crystal  symmetry  system  functional  remark  net spin moment [μB per atom]  lab value
tetragonal Co3Rh5  P4/mmm  -  TASK  -  1.33  -
tetragonal CoPt3  P4/nmm  -  MS0  -  0.62  Co0.25Pt0.75 (Pm-3m): saturation moment per atom 0.7 μB
orthorhombic CoPd2  Immm  ++−− spin pattern  BEEF-vdW  -  0.00  -
C20H12N4NiS8  P-1  at 1 GPa  rVV10  -  0.02  -
Sr3Fe3Si2SbO14  P321  spins parallel  LDA+U  -  0.65  -
rhombohedral F6PbRe  R-3  -  PBEsol+SOC  -  0.36  -
U2TlSe6  Immm  +2.4% biaxial strain in the (001) plane  GGA-PBEsol  doubtful: the k-mesh, or the interpolation on it, may be too coarse  0.39  -
orthorhombic MgNi2O5  Cmcm  FM ordering  GGA-PBEsol  -  0.26  -
hexagonal Br3Ce  P6_3/m  -  MS0  -  0.25  -
monoclinic Al6Cu3Fe6Mn  C2  (010) in-plane biaxial strain of +0.5%  GGA-PBEsol  -  0.20  -
C10H10FeN4O10  P-1  at 3 GPa  B3LYP  -  0.11  -
orthorhombic Fe3O4  Cmcm  15 GPa  GGA-PBEsol  not the ground state  1.19  Fe3O4 (magnetite, Fd-3m) at ambient pressure: saturation moment per atom 0.586 μB (0 K)
monoclinic Br4Cl2RuTl2  C2/m  (010) in-plane biaxial strain of -0.75%  GGA-PBEsol  -  0.22  -
orthorhombic Fe7Ni5  Pmm2  -  GGA-PBEsol  -  1.70  -
orthorhombic Al2B2Mn2Ni  Cmmm  -  GGA-PBEsol  -  0.02  -
monoclinic Cu2Fe  P2_1/m  shear strain of +4.5% between the [100] and [010] directions  GGA-PBEsol  not the ground state  0.00  -
tetragonal Mn4Mo5Nb  P4/mmm  -  r²SCAN  doubtful  0.58  -
tetragonal ordered AmOBr0.5Cl0.5  P4mm  -  HSE  -  2.00  -
tetragonal MnRu3Ta2  P4/mmm  -  WC  -  0.73  -
monoclinic C2CrHfN2Ti2  Cm  Cm ordered phase, 29% dissimilar pairs  MS1  -  0.30  -
Rh4CoSi2  R-3m  spins parallel  GGA-PBEsol  -  0.33  -
tetragonal FeNi2Ta  P4/mmm  -  AM05  -  0.20  -
cubic Mn2Sc  Fd-3m  -  LDA (VWN)  doubtful  0.00  -
cubic CoIrTaZn  F-43m  -  PBEsol+SOC  -  0.24  -